Calculated properties

* 3C-silicon carbide (F-43m, no. 216): vdW-DF-cx (remark: without LO-TO splitting) highest optical phonon frequency at Γ 803 cm^-1; vs measured: highest zone-centre phonon 797.5 cm⁻¹ (3C (zinc blende), 292 K, FTIR reflectance)
* La2FeAlO6 (R-3): SevenNet-l3i5 (machine-learned potential) (remark: without LO-TO splitting) highest optical phonon frequency at Γ 674 cm^-1